At the r2SCAN+D3(BJ) level, 2H-tin disulfide shows an orientationally averaged effective hole mass (harmonic average) of 0.832 mₑ.
When unstrained Cu2O (cuprite, Pn-3m) is measured, the hole mass is 0.58 m_e. According to SCAN, Cu2O (space group Pn-3m) (-1.5% biaxial strain in the (001) plane) has an orientationally averaged effective hole mass (harmonic average) of 0.438 mₑ, an E(ε) − E(0) of 0.423 meV atom⁻¹ and an average of the two in-plane principal stresses (tension taken as positive) of -0.175 GPa.
According to PBE, rhombohedral ordered In₀.₅Sc₀.₅N (space group R3m) has an orientationally averaged effective hole mass (harmonic average) of 0.929 mₑ.
In the lab, unstrained ZnO (P63mc) shows a hole mass of 0.59 m_e (overall value). According to WC, cubic zinc oxide (space group F-43m) (under biaxial strain of -2% in the (001) plane) has an orientationally averaged effective hole mass (harmonic average) of 0.326 mₑ, an E(ε) − E(0) of 3.095 meV atom⁻¹ and an average of the two in-plane principal stresses (tension taken as positive) of -2.126 GPa.
According to WC, rhombohedral KO₃Br (space group R3m) (under biaxial strain of +2.4% in the (0001) plane) has an orientationally averaged effective hole mass (harmonic average) of 3.488 mₑ.
According to PBEsol, tetragonal PbZnSe₂ (space group P-4m2) has an orientationally averaged effective hole mass (harmonic average) of 0.418 mₑ.
At the WC level, defect chalcopyrite mercury thiogallate (space group I-4) shows an orientationally averaged effective hole mass (harmonic average) of 0.377 mₑ.
According to GLLB-SC, tetragonal AlB₂N₃ (space group I-4m2) (under biaxial strain of -1% in the (100) plane) has an orientationally averaged effective hole mass (harmonic average) of 0.828 mₑ.